{"compound": "HfZrV2S8", "space_group": "C2/m", "method": "rVV10", "net magnetization [μ_B/atom]": 0.17}
{"compound": "Mg₄In₄Sn", "space_group": "I4/mmm", "system": "(001) surface plane, 8.8 Å slab", "method": "PBEsol+D3(BJ)", "remark": "doubtful: it includes the strain energy of another functional's geometry", "surface energy per unit area [J/m²]": 1.00}
{"compound": "Zn₃S₂Te", "space_group": "P3m1", "system": "(11-20) surface plane, 7.9 Å slab", "method": "HISS", "calculated lowest direct bandgap [eV]": 3.166}
{"compound": "CoV₂S₄", "space_group": "C2/m", "method": "PET-OMat-S (machine-learned potential)", "E_form [eV per atom]": -0.82}
{"compound": "tantalum diselenide (TaSe₂)", "system": "substitutional Nb on the Ta site in a sheet, substitution level 1/12", "method": "DFT-r2SCAN", "work function φ [eV]": 5.57}
{"compound": "In₄N₃As", "space_group": "P3m1", "system": "neutral N vacancy (site 2 of 3), calculated in a cell of 32 atoms", "method": "DFT (LDA)", "calculated ε(lowest unoccupied) − ε(highest occupied) [eV]": 0.000}
{"compound": "TaWMoP3", "space_group": "R3", "system": "Ti substituting for Ta, 1 in 4", "method": "DFT-HSE06", "substitution energy [eV]": -0.67}
{"compound": "Ga₃Al₄N₃As₄", "space_group": "Imm2", "method": "DFT-r2SCAN", "average DOS within approximately ±0.4 eV of the Fermi level [states/eV per atom]": 0.101}
{"compound": "PtTeSe₄", "space_group": "C2/m", "method": "rVV10", "average DOS within approximately ±0.2 eV of the Fermi level [states/eV per atom]": 0.389, "Voigt–Reuss–Hill shear modulus [GPa]": 16.61, "polycrystalline Young's modulus (Hill) [GPa]": 44.06, "Poisson's ratio (Hill)": 0.326}
{"compound": "ZnCd4S2Te3", "space_group": "Cm", "method": "PET-OMat-S (machine-learned potential)", "compression modulus [GPa]": 41}
{"compound": "ordered HfSe₁.₄Te₀.₆", "space_group": "P3m1", "system": "neutral Te vacancy (site 1 of 3), calculated in a cell of 45 atoms", "method": "HISS", "average DOS within approximately ±0.4 eV of the Fermi level [states/eV per atom]": 0.236}
{"compound": "Cu₄Zn₂SiGeS₄Te₄", "space_group": "Amm2", "method": "DFT-PBEsol", "E_form [eV per atom]": -0.28}
{"compound": "ordered HfGa₀.₅Al₁.₅", "space_group": "R-3m", "system": "substitutional Sc on the Hf site, substitution level 1/8", "method": "DFT-r2SCAN", "substitution energy [eV]": -0.15}
{"compound": "SmCoSb₂", "space_group": "P4/nmm", "system": "(100) surface plane, 4.3 Å slab", "method": "vdW-DF2", "average DOS within approximately ±0.2 eV of the Fermi level [states/eV per atom]": 2.220, "spin polarisation in the vicinity of the Fermi level [%]": 76.10, "largest local magnetic moment (spin contribution) [μ_B]": 5.398}
{"compound": "CaMgCu", "space_group": "P4/nmm", "system": "neutral interstitial C atom, calculated in a cell of 48 atoms", "method": "vdW-DF3-opt1", "average DOS within approximately ±0.4 eV of the Fermi level [states/eV per atom]": 0.589}
{"compound": "chalcopyrite MgSiAs2", "space_group": "I-42d", "system": "Sn substituting for As, 5% Sn", "method": "DFT-HSE06", "calculated largest Eg near the Fermi energy [eV]": 0.774, "calculated ε(lowest unoccupied) − ε(highest occupied) [eV]": 0.774, "M_tot per cell [μ_B]": 1, "largest local magnetic moment (spin contribution) [μ_B]": 0.204, "experimental value": "undoped MgSiAs2 (I-42d): band gap 1.83 eV"}
{"compound": "YCuAl₂", "space_group": "C2/m", "system": "neutral interstitial O atom, calculated in a cell of 36 atoms", "method": "r²SCAN+rVV10", "average DOS within approximately ±0.4 eV of the Fermi level [states/eV per atom]": 0.442}
{"compound": "InTe", "space_group": "Fm-3m", "method": "DFT-r2SCAN", "remark": "doubtful: the k-mesh, or the interpolation on it, may be too coarse", "average DOS within approximately ±0.4 eV of the Fermi level [states/eV per atom]": 0.449}
{"compound": "Ti₃NbNi₄", "space_group": "I4mm", "method": "PET-OMat-S (machine-learned potential)", "V/N [Å^3/atom]": 13.8}
{"compound": "Mg₄IrPdIn₂", "space_group": "P-6m2", "system": "(11-20) surface plane, 11.5 Å slab", "method": "HSE12", "average DOS within approximately ±0.2 eV of the Fermi level [states/eV per atom]": 0.449}
{"compound": "Ca3Mn6SI17", "space_group": "Cm", "method": "DFT (LDA)", "largest local magnetic moment (spin contribution) [μ_B]": 4.437}
{"compound": "PtAg₃", "space_group": "Pm-3m", "system": "substitutional Ca on the Ag site, substitution level 1/24", "method": "DFT-HSE06", "remark": "doubtful: it includes the strain energy of another functional's geometry", "substitution energy [eV]": -1.55}
{"compound": "ScCu₅", "space_group": "F-43m", "system": "substitutional Mg on the Sc site, x_Mg = 12.5%", "method": "DFT-r2SCAN", "lattice parameter a [angstrom]": 6.812, "average distance from the dopant site to its 16 nearest neighbors [angstrom]": 2.847, "ΔV_atom/V_atom [%]": -0.102}
{"compound": "MgZrPtAg", "space_group": "F-43m", "system": "(110) surface plane, 9.3 Å slab", "method": "EAM (force field)", "surface energy per unit area [J/m²]": 1.36}
{"compound": "Sn₅CdTeSe₅", "space_group": "Cm", "method": "DFT-r2SCAN", "E_form [eV per atom]": -0.41}
{"compound": "Pd₈AgGa₂", "space_group": "C2/m", "system": "(110) surface plane, 3.8 Å slab", "method": "DFT-PBEsol", "average DOS within approximately ±0.2 eV of the Fermi level [states/eV per atom]": 0.769}
{"compound": "CaAg₂GaS₄", "space_group": "I-42m", "system": "(100) surface plane, 16.9 Å slab", "method": "MACE-MPA-0 (machine-learned potential)", "surface energy per unit area [J/m²]": 0.24}
{"compound": "ε-tantalum nitride", "space_group": "P-62m", "system": "substitutional Cr on the Ta site (6-fold site), x_Cr = 5.56%", "method": "DFT-HSE06", "remark": "doubtful: the cells may differ in a second way, such as a distortion that only some of them made, so their differences needn't come from the stated change", "M_tot per cell [μ_B]": 2.261, "largest local magnetic moment (spin contribution) [μ_B]": 2.480}
{"compound": "YPtAg", "system": "(010) thin film, ~14 Å thick, indexed on the ordered crystal's axes, outermost Y replaced by Lu", "method": "WC", "average DOS within approximately ±0.2 eV of the Fermi level [states/eV per atom]": 0.417}
{"compound": "La₃Zn₂Al", "space_group": "P4/mmm", "system": "(110) surface plane, 10.4 Å slab", "method": "HISS+SOC", "remark": "doubtful: it includes the strain energy of another functional's geometry", "surface energy per unit area [J/m²]": 0.82}
{"compound": "TaMn₂Si", "space_group": "Fm-3m", "system": "(110) surface plane, 4.1 Å slab", "method": "PBEsol+DMFT", "largest screened d-shell local moment in the paramagnetic phase [μ_B]": 1.232, "maximum instantaneous local moment of a d shell [μ_B]": 2.268, "quasiparticle mass renormalisation": 2.648}
{"compound": "scandium niobate (ScNbO₄)", "space_group": "C2/m", "method": "DD-r²SCANH", "calculated largest Eg near the Fermi energy [eV]": 5.871, "calculated ε(lowest unoccupied) − ε(highest occupied) [eV]": 5.871, "experimental value": "ScNbO4 (monoclinic wolframite-type, P2/c): band gap 4.8 eV (powder, UV-vis diffuse reflectance)"}